(112̄0) CdSnAsSb surface [No. 160], 8.9-Å-thick slab by MS-PBEl -> CBM depth below vacuum 4.32 eV
β-Ag₂HgI₄, neutral missing iodine atom, 35-atom supercell by DFT (LDA) (remark: doubtful) -> net magnetic moment of the simulation cell (spin only) 0.000 Bohr magnetons, highest spin magnetic moment among all atomic sites 0.000 Bohr magnetons
ReSSe [I-4m2], As substituting for S, 1 in 8 by hybrid DFT (HSE06) -> calculated width of the largest electronic gap close to EF 0.848 eV, calculated electronic gap between occupied and empty levels 0.000 eV [observed: undoped ReSSe (alloy, P-1): optical gap 1.39 eV (exciton peak in optical absorption)]
Cd2SnO4 [Pbam], C substituting for O (5-fold site), 1 in 16 by r2SCANh -> calculated width of the largest electronic gap close to EF 1.194 eV, calculated electronic gap between occupied and empty levels 1.194 eV, net magnetic moment of the simulation cell (spin only) 2 Bohr magnetons, highest spin magnetic moment among all atomic sites 0.703 Bohr magnetons
lanthanum germanide LaGe₅ [No. 71] by HISS -> DOS near EF (about ±0.4 eV) 0.326 states/eV per atom
Mg7Pd2Ag [P3m1], (11-20) surface, 9.2 Å film by hybrid DFT (HSE06) (remark: doubtful: it includes the strain energy of another functional's geometry) -> γ_surf 0.67 J/m2
intermetallic TiTa₄W₅ [No. 123] by DFT (r2SCAN) -> cell parameter a 3.218 Å, lattice parameter c 16.04 Å, density 16.90 g/cm³, mean NN distance 2.781 Å, smallest interatomic separation 2.765 Å
(001) intermetallic Au₃Cu₂ surface [No. 12], 13.4-Å-thick slab by DFT (r2SCAN) -> work function Φ 4.83 eV
intermetallic LaCu₄Al₈ [No. 71], neutral missing copper atom, 26-atom supercell by DFT (r2SCAN) -> DOS near EF (about ±0.4 eV) 0.269 states/eV per atom
lanthanum nickel ruthenium germanide LaNiRuGe₂ [No. 22] by r2SCAN+rVV10 -> DOS near EF (about ±0.4 eV) 0.584 states/eV per atom
niobium tungsten oxide Nb₃WO₆ [No. 1] by DFT (r2SCAN) -> cell parameter a 4.856 Å, b-axis length 4.856 Å, lattice parameter c 6.198 Å
intermetallic BaCd [No. 51] by hybrid DFT (HSE06) -> volume 39.3 Å^3/atom
intermetallic Au₃Cu [No. 221], manganese substituting for copper, x_Mn = 25% by DFT (r2SCAN) -> DOS near EF (about ±0.4 eV) 0.295 states/eV per atom, spin polarisation near the Fermi level -10.12 %, net magnetic moment of the simulation cell (spin only) 4.779 Bohr magnetons, highest spin magnetic moment among all atomic sites 4.468 Bohr magnetons
Pb₂Sn₂S₃Te [No. 38] by r2SCAN+rVV10 -> electron effective mass 0.27 m0
tungsten molybdenum selenide WMoSe₄ [No. 160], neutral tungsten antisite on the molybdenum site, 24-atom supercell by r2SCAN+rVV10 -> mean radial displacement of the defect's first coordination shell (positive outward) -0.001 Å, displacement d_max of the most displaced host atom 0.006 Å
WMoS₂Se₂ [No. 10], 2D sheet, 1L by HSE06+D3 -> energy of cleavage 0.36 J/m2
intermetallic Ta₂WCu, thin film exposing the (110) face, with a thickness of about 9 Å by rev-vdW-DF2 -> DOS near EF (about ±0.2 eV) 0.826 states/eV per atom
HgZn₄STe₄ [No. 160] by Stillinger-Weber (force field) -> volume 27.3 Å^3/atom
TiGeO₄ [No. 26], chlorine substituting for oxygen (next to 2 Ge and 1 Ti), substituted fraction x = 1/16 by hybrid DFT (HSE06) (remark: doubtful) -> net magnetic moment of the simulation cell (spin only) 1 Bohr magnetons
intermetallic SrIr₂Zn [No. 166], nickel substituting for iridium, substituted fraction x = 1/16 by DFT (r2SCAN) -> substitution energy E_sub 0.09 eV
rubidium cobalt selenide Rb₂CoSe₂ [No. 72], neutral cobalt interstitial, 30-atom supercell by DFT (PBEsol) (remark: not the ground state) -> DOS near EF (about ±0.4 eV) 0.630 states/eV per atom, spin polarisation near the Fermi level -71.87 %, net magnetic moment of the simulation cell (spin only) 18.99 Bohr magnetons, highest spin magnetic moment among all atomic sites 2.162 Bohr magnetons
indium aluminum arsenide In₂AlAs₃ [No. 36], (110) face, 12.4-Å-thick slab by MACE-MPA-0 (machine-learned potential) -> γ_surf 0.47 J/m2
(110) VW₂Ge₃Si₃ surface [No. 107], 4.6-Å-thick slab by DFT (PBEsol) -> calculated band gap Eg 0.00 eV
Li₂CO₃ [No. 193], neutral missing carbon atom, 36-atom supercell by hybrid DFT (HSE06) -> calculated width of the largest electronic gap close to EF 5.038 eV, calculated electronic gap between occupied and empty levels 5.038 eV [observed: undoped Li2CO3 (C2/c): optical gap 7.5 eV (roughly, between 7.1 and 7.6 eV by the onset's assumed shape, at 295 K, by reflection electron energy loss spectroscopy)]